{"formula": "HgCdTe2", "sg": "Pnma", "xc": "r2SCAN+rVV10", "enthalpy of formation [eV/atom]": -0.21}
{"formula": "Cu2InCl6", "sg": "C2/c, #15", "xc": "r2SCAN+U+rVV10", "enthalpy of formation [eV/atom]": -0.96}
{"formula": "TlMgFeCl5", "sg": "C2/c", "xc": "r2SCAN+U+rVV10", "enthalpy of formation [eV/atom]": -1.52}
{"formula": "Tl2Te3", "sg": "C2/c, #15", "xc": "r2SCAN+rVV10", "enthalpy of formation [eV/atom]": -0.22, "measured": "formation enthalpy = -90.2 kJ/mol, or -0.187 eV per atom (at 298 K, by electromotive force measurements)"}
{"formula": "C11H15N5O3S", "sg": "P2_1, #4", "xc": "r2SCAN+rVV10", "enthalpy of formation [eV/atom]": -0.21}
{"formula": "C15H13Cl3LuN3O", "sg": "P-1, #2", "xc": "r2SCAN+rVV10", "enthalpy of formation [eV/atom]": -0.39}
{"formula": "La3NiAg", "sg": "C2/m, #12", "xc": "r2SCAN meta-GGA", "enthalpy of formation [eV/atom]": -0.22}
{"formula": "Ca4RhPd2", "sg": "R-3m, #166", "xc": "r2SCAN meta-GGA", "enthalpy of formation [eV/atom]": -0.50}
{"formula": "Co4NiIr4", "sg": "I4/mmm, #139", "xc": "r2SCAN meta-GGA", "enthalpy of formation [eV/atom]": 0.04}
{"formula": "CsCu2TcCl8", "sg": "C2/m", "xc": "r2SCAN+U+rVV10", "enthalpy of formation [eV/atom]": -1.07}
{"formula": "V2RuSi", "sg": "Ama2, #40", "xc": "r2SCAN meta-GGA", "enthalpy of formation [eV/atom]": -0.62}
{"formula": "Cs2TlAlH6", "sg": "Fm-3m, #225", "xc": "r2SCAN meta-GGA", "enthalpy of formation [eV/atom]": -0.20}
{"formula": "Tl3NpCl6", "sg": "P2_1/c, #14", "xc": "r2SCAN+U", "enthalpy of formation [eV/atom]": -1.68}
{"formula": "TlCu2OsCl8", "sg": "P-1, #2", "xc": "r2SCAN+rVV10", "enthalpy of formation [eV/atom]": -0.80}
{"formula": "ScIrGa", "sg": "P-62m, #189", "xc": "r2SCAN meta-GGA", "enthalpy of formation [eV/atom]": -0.92}
{"formula": "BaBe2SnCl8", "sg": "R-3, #148", "xc": "r2SCAN+rVV10", "enthalpy of formation [eV/atom]": -1.90}
{"formula": "ScOF", "sg": "Pnma, #62", "xc": "r2SCAN meta-GGA", "enthalpy of formation [eV/atom]": -4.04}
{"formula": "Ag8GeS6", "sg": "Pna2_1, #33", "xc": "r2SCAN meta-GGA", "enthalpy of formation [eV/atom]": -0.23, "measured": "formation enthalpy = -288 kJ/mol (at 298 K, by electromotive force measurements)"}
{"formula": "Rb2NiIO6", "sg": "C2/m, #12", "xc": "r2SCAN meta-GGA", "enthalpy of formation [eV/atom]": -1.05}
{"formula": "Ba3RhIn", "sg": "Pm, #6", "xc": "r2SCAN meta-GGA", "enthalpy of formation [eV/atom]": -0.32}
{"formula": "CaIr4Sn6", "sg": "I-42m, #121", "xc": "r2SCAN meta-GGA", "enthalpy of formation [eV/atom]": -0.45}
{"formula": "Co4Ge5", "sg": "P21/m", "xc": "r2SCAN meta-GGA", "enthalpy of formation [eV/atom]": -0.01}
{"formula": "Sr3PbBr8", "sg": "C222, #21", "xc": "r2SCAN+rVV10", "enthalpy of formation [eV/atom]": -2.00}
{"formula": "Er3Au3Sb4", "sg": "I-43d", "xc": "r2SCAN meta-GGA", "enthalpy of formation [eV/atom]": -0.90}